Computed values

Within HSE06@PBE, Ga1 In1 S2 (P-6m2) is found to have a calculated band gap Eg of 1.78 eV.

When AgCl (Fm-3m) is measured, the highest zone-centre phonon is 119 cm⁻¹ (25 K, far-infrared reflection). NaCl-type AgCl was studied in DFT-PBEsol (remark: without LO-TO splitting), where its top zone-centre optical mode equals 117 cm^-1.

Mg1 Te3 Zn2 (Imm2) was studied in DFT-PBEsol, where its theoretical density equals 5.007 g/cm^3, its mean distance to the closest neighbouring atom equals 2.654 Å, its lattice constant a equals 4.361 Å, its b lattice parameter equals 13.15 Å, its cell parameter along the c axis equals 6.223 Å and its ⟨dNN⟩ (Te site, 4-fold coordination) equals 2.685 Å.

Within DFT-PBEsol, C2 Cd1 Mg1 Sc6 (Fm-3m) is found to have a V/N of 18.7 Å³/atom.

Ge1 O8 Ti3 (P3m1) (+2% equibiaxial strain in (11-20), other strain components zero) was studied in DFT-PBEsol (remark: doubtful), where its harmonic mean of the directional hole effective masses equals 1.360 mₑ and its E(ε) − E(0) equals 11.36 meV/atom.

Within MACE-MPA-0 (machine-learned potential), Mo1 N2 Nb1 (P-6m2) (at a pressure of 5 GPa) is found to have a V/N of 10.4 Å³/atom.

Within PET-MAD-S 1.6+D3(BJ) (machine-learned potential), spinel ZnCo2S4 (+3% uniaxial deformation along [001]) is found to have a V/N of 15.6 Å³/atom.

Within DFT-PBEsol, As1 Bi1 Mn2 (P-6m2) is found to have a theoretical density of 9.012 g/cm^3, a mean distance to the closest neighbouring atom of 2.581 Å, a lattice constant a of 3.790 Å, a cell parameter along the c axis of 5.834 Å and a ⟨dNN⟩ (Bi site, 6-fold coordination) of 2.742 Å.

Within HSE06@PBE, Ge1 S1 Sn1 Te1 (R3m) (shear strain of +1.12% between the [1-100] and [0001] directions) is found to have a calculated minimum vertical band gap of 0.528 eV.

Within DFT-PBE, Ge1 Hf1 N8 Si3 Sn1 (Pm) is found to have a calculated band gap Eg of 1.97 eV.

When Al0.5In0.5P (alloy, F-43m) is measured, the smallest direct gap is 2.69 eV (film, 5 K). Al1 In1 P2 (P-4m2) (biaxially strained by +0.8% in the (001) plane) was studied in HSE06@PBE, where its calculated band gap Eg equals 2.30 eV.

Ir5CoSi2Ge (Pm) was studied in DFT (r2SCAN), where its electronic DOS in a window of about ±0.2 eV centered on the Fermi energy equals 0.531 states/eV per atom, its spin polarization around the Fermi energy equals 8.11 % and its largest local spin magnetic moment μ_spin equals 1.441 Bohr magnetons.

ScTaO4 (C2/c) was studied in SevenNet-l3i5+D3(BJ) (machine-learned potential), where its energy relative to the P-4m2 phase equals -101.6 meV/atom.

Within DFT-PBEsol, TlLi3H8N4 (I-4) is found to have an electron effective mass of 1.28 mₑ.

MgCuH3F (Amm2) was studied in PET-MAD-S 1.6 (machine-learned potential), where its lowest zone-center optical phonon frequency (negative if imaginary) equals 119.6 cm^-1.

Within DFT-PBE, a sheet of Ge2 S3 Se1 (remark: doubtful) is found to have an ionization potential of 5.88 eV.

Nb1 Si1 Ta1 (P3m1) was studied in DFT-PBE, where its lowest zone-center optical phonon frequency (negative if imaginary) equals 132.4 cm^-1.

Zn2SiGeAs4 (Pc) was studied in B3LYP, where its calculated band gap Eg equals 1.81 eV.

B1 Ga5 N6 (R3) was studied in DFT (r2SCAN), where its calculated band gap Eg equals 2.77 eV.

Ge1 O8 Si3 (P321) was studied in HSE06@PBE, where its calculated band gap Eg equals 6.63 eV.

K1 La1 O6 Ti2 (P4/mmm) was studied in PBEsol+U, where its V/N equals 11.8 Å³/atom.

Cr1 Cu1 O2 (C2/m) (+2.4% uniaxial deformation along [001]) was studied in DFT-PBEsol, where its net magnetization equals 0.00 μ_B/atom.

Na2CoSnO4 (C2/m) was studied in DFT-PBE, where its net magnetization equals 0.38 μ_B/atom.

Ga8 S3 Se5 (P3m1) (biaxially strained by -4.5% in the (0001) plane) was studied in r2SCAN+D3(BJ)-ATM, where its calculated band gap Eg equals 1.86 eV.